First-principles data

| compound | space group | theory | cell volume per atom [Å3/atom] | lab value |
|---|---|---|---|---|
| delafossite AgInO₂ | - | SevenNet-l3i5 (machine-learned potential) | 15.5 | volume = 14.63 Å³/atom (diffraction) |
| zinc-blende SiGe | F4̄3m | revPBE | 22.9 | - |
| BaSrZnWO6 | F-43m | PET-OMAD-S+D3(BJ) (machine-learned potential) | 12.6 | - |
| C-type Lu₂Si₂O₇ | - | MACE-MPA-0 (machine-learned potential) | 12.7 | volume = 12.51 Å³/atom (293 K, diffraction) |
| In₄AlPAs₄ | Imm2 | DFT (PBEsol) | 26.4 | - |
| CdHgSTe | R3m | Stillinger-Weber (force field) | 29.1 | - |
| Ti₂CN | P4/mmm | PW91 | 9.9 | - |
| CuAu-ordered Ga₂SbAs | - | DFT-LDA | 24.9 | - |
| In₂CS | R3m | PET-MAD-S 1.6 (machine-learned potential) | 20.9 | - |
| PtAs2 | Pa-3 | PET-OMat-S (machine-learned potential) | 18.6 | volume = 17.70 Å³/atom (diffraction) |
| CdZn3S3Se | R3m | r2SCAN meta-GGA | 21.7 | - |
| TiO2-II | Pbcn | DFT (PBEsol) | 10.2 | TiO2 (P42/mnm): volume = 10.39 Å³/atom (300 K, diffraction) |
| titanium niobium oxide (TiNbO₄) | I4̄m2 | DFT (PBEsol) | 12.1 | - |
| Ti2MoWSi8 | C222 | optB88-vdW | 14.2 | - |
| Be9MgGa2 | P-62m | DFT (PBEsol) | 11.1 | - |
| GeSi₃C₃Sn | Cm | PET-MAD-S 1.6 (machine-learned potential) | 13.8 | - |